r²SCAN predicts that ordered In0.25Al0.75N [P3m1] has a mean electron mass of 0.28 electron masses.
AM05 gives TiSnO4 [Cmmm] a lowest optical phonon at the zone centre (negative if imaginary) of -130.3 cm⁻¹.
PBEsol gives Au2NiSn [Fm-3m] an energy of formation of 0.0 eV per atom.
PBE predicts that MgCdZnO3 [Imm2] (-3% axial strain in the [100] direction) has a longest distance from O to its first shell of neighbours of 2.216 Å and a mean transverse strain of 1.015 %.
MACE-MPA-0+D3(BJ) (machine-learned potential) gives Sc2GaAlO6 [R3] a lowest optical phonon at the zone centre (negative if imaginary) of 191.9 cm⁻¹.
LDA gives PtPd2NiSi4 [Pm] a density of states within about 0.2 eV of the Fermi level of 0.279 states/eV per atom.
PBE predicts that Zr2Rh2BiSb [R3m] (+1.5% axial strain in the [0001] direction) has a lattice constant a of 4.490 Å, a lattice constant c of 22.49 Å, a density of 9.122 g/cm³, a mean distance to the nearest neighbour of 2.747 Å, a shortest distance from Bi to its first shell of neighbours of 2.788 Å and a longest distance from Bi to its first shell of neighbours of 2.832 Å.
PET-MAD-S 1.6 (machine-learned potential) predicts that Cd2BiAsS6 [P-31m] (P-31m order with 67% unlike pairs) has a volume of 25 Å³ per atom.
revPBE+D3(BJ) predicts that ordered GaSe0.5S0.5 [P-6m2] (+2% strain along the [1-100] axis, no transverse cell relaxation) has a hole mass (harmonic mean over directions) of 0.304 m_e.
r²SCAN gives Sc2InGaO6 [R3] a mean electron mass of 0.43 electron masses.
LDA gives Cu2InAlO4 [C2/m] (-1.6% axial strain in the [010] direction) a longest distance from O to its first shell of neighbours of 2.169 Å and a mean transverse strain of 0.349 %.
PBE predicts that monoclinic Cr3Se4 [C2/m] (+2% uniaxial strain along [010], other dimensions held) has a calculated band gap of 0.0 eV.
Measurements on SnO2 (P42/mnm) find a volume of 11.91 Å³/atom (diffraction). r²SCAN gives SnO2 [P6222] a volume of 23 Å³ per atom.
Experimentally, Ba2BiTaO6 (R-3) has a band gap of 3.2 eV (film, 40 nm, optical absorption). HSE06@PBE gives Ba2BiTaO6 [I4/m] a calculated smallest direct gap of 3.944 eV.
LDA gives RuTaO4 [Cmmm] (at p = 15 GPa) a density of states within about 0.2 eV of the Fermi level of 0.553 states/eV per atom.
In experiments on unstrained NaSbO3 (ilmenite, R-3), the band gap is 3.6 eV. HSE06 predicts that ilmenite NaSbO3 [R-3] (under biaxial strain of -1% in the (0001) plane) has a calculated smallest direct gap of 4.807 eV.
rVV10 gives Ge2V2Te5 [P-3m1] (remark: without LO-TO splitting) a top optical phonon of 177 cm⁻¹.
PET-OMat-S (machine-learned potential) predicts that MgAc4HgGe2 [R-3m] has a volume of 32 Å³ per atom.
PBEsol predicts that Pd3Ni5 [Pm] (+2.4% biaxial strain in the (001) plane, other dimensions held) has a mean distance to the nearest neighbour of 2.504 Å, a shortest distance from Pd to its first shell of neighbours of 2.559 Å and a longest distance from Pd to its first shell of neighbours of 2.801 Å.
PBE predicts that Sm2NiAsP [P63/mmc] has a lattice constant a of 4.101 Å and a lattice constant c of 14.61 Å.
PBEsol gives Nb5C2N3 [R-3m] an energy of formation of -1.0 eV per atom.
Experimentally, BaMnSb2 (I4/mmm) has a = 4.53, c = 24.34 Å (diffraction). PBE gives BaMnSb2 [I4/mmm] (remark: not the ground state) a lattice constant a of 4.488 Å, a lattice constant c of 24.55 Å, a density of 5.854 g/cm³ and a mean distance to the nearest neighbour of 3.065 Å.
LAK predicts that HfPt5 [F-43m] has a density of states within about 0.2 eV of the Fermi level of 0.483 states/eV per atom.
LDA predicts that ScBN2 [P-6m2] (remark: without LO-TO splitting) has a top optical phonon of 947 cm⁻¹.